According to DFT-r2SCAN, Y₂Fe₃Os (R3̄m, No. 166) has a calculated band gap of 0.0 eV.
According to DFT-HSE06, ScAlO₃ (R3̄, No. 148) has a calculated band gap of 6.4 eV.
According to DFT-HSE06, K23Zr12ClO36 (P1) has a calculated band gap of 4.1 eV.
According to r2SCAN+rVV10, TiP2 (C2/m) (no spin) has a calculated band gap of 0.0 eV.
According to DFT-HSE06, ZnGa₂S₄ (R3m, No. 160) has a calculated band gap of 0.6 eV.
At the DFT-r2SCAN level, Zn₃InGaN₄ (Pca2₁, No. 29) shows a calculated band gap of 0.0 eV.
At the DFT-r2SCAN level, NbMn4P2 (P42/mnm) shows a calculated band gap of 0.0 eV.
At the DFT-HSE06 level, ZrNb₂O₆ (P4₂/mnm, No. 136) shows a calculated band gap of 1.1 eV.
According to DFT-r2SCAN, ZnScGaZrN₄ (P3m1, No. 156) has a calculated band gap of 1.6 eV.
At the DFT-r2SCAN level, InGeO (P2/m, No. 10) shows a calculated band gap of 0.3 eV.
According to r2SCAN+U, TiRu₃O₆ (P6/mmm, No. 191) has a calculated band gap of 0.0 eV.
According to r2SCAN+rVV10, AlZr2Se6 (R-3m) has a calculated band gap of 0.0 eV.
According to HSE06+D3, ZnTe (P6₄22, No. 181) has a calculated band gap of 1.5 eV. In experiments on ZnTe (cubic, F-43m), the band gap is 2.26 eV (300 K).
At the r2SCANh level, BaTiS₃ (Pnma, No. 62) shows a calculated band gap of 0.9 eV. In experiments on BaTiS3 (quasi-1D hexagonal, P63cm), the band gap is 0.35 eV (polarised infrared transmission).
According to r2SCAN+rVV10, MgScAlS₄ (Pnma, No. 62) (non-spin-polarized) has a calculated band gap of 2.4 eV.
According to DFT-HSE06, K₃LiGe₂Si₂ (Pnma, No. 62) has a calculated band gap of 1.8 eV.
According to DFT-r2SCAN, Hf₅Zn₄ (I4/mmm, No. 139) has a calculated band gap of 0.0 eV.
According to DFT-HSE06, LaRuSiO₅ (P1̄, No. 2) has a calculated band gap of 1.3 eV.
At the DFT-HSE06 level, LaMnSiO5 (C2/c) shows a calculated band gap of 3.7 eV.
According to DFT-HSE06, K₂Na₂VMo₃O₁₂ (P4mm, No. 99) has a calculated band gap of 0.0 eV.
At the DFT-HSE06 level, Na₇TaO₆ (R3, No. 146) shows a calculated band gap of 4.4 eV.
According to r2SCAN+U, CuV₂O₅ (Pmmn, No. 59) has a calculated band gap of 0.8 eV.
According to DFT-HSE06, MnAlZrO₅ (P2₁/c, No. 14) has a calculated band gap of 2.6 eV.
At the DD-RSH-CAM with spin-orbit coupling level, MgSe (Pm3̄n, No. 223) shows a calculated band gap of 4.6 eV. When MgSe (zinc blende, F-43m) is measured, the band gap is 4.05 eV (300 K).
At the DFT-HSE06 level, Ge₂SeS (Pnma, No. 62) shows a calculated band gap of 0.4 eV. As measured, Ge2SeS (alloy, Pnma) has a band gap of 1.38 eV (polarised absorption and photoreflectance).
According to r2SCAN+U, CuAuCrO₅ (R3̄, No. 148) has a calculated band gap of 1.2 eV.
According to PBE0, stishovite (SiO₂) (P4₂/mnm, No. 136) has a calculated band gap of 8.5 eV. In the lab, it shows an optical gap of 8.75 eV (single crystal, 290 K, optical absorption threshold).
At the DFT-r2SCAN level, BaFeTe3 (P21/c) shows a calculated band gap of 0.0 eV.
According to G0W0 with spin-orbit coupling, Ca₃AlAs₃ (P6₃/m, No. 176) has a calculated band gap of 1.9 eV.
According to DFT-HSE06, CuMg₄V₂O₁₀ (P1, No. 1) has a calculated band gap of 2.9 eV.
At the DFT-HSE06 level, Na₈Sn₄O₁₁ (P1, No. 1) shows a calculated band gap of 2.2 eV.
According to DFT-r2SCAN, Ta₅N₃ (P3̄c1, No. 165) has a calculated band gap of 0.0 eV.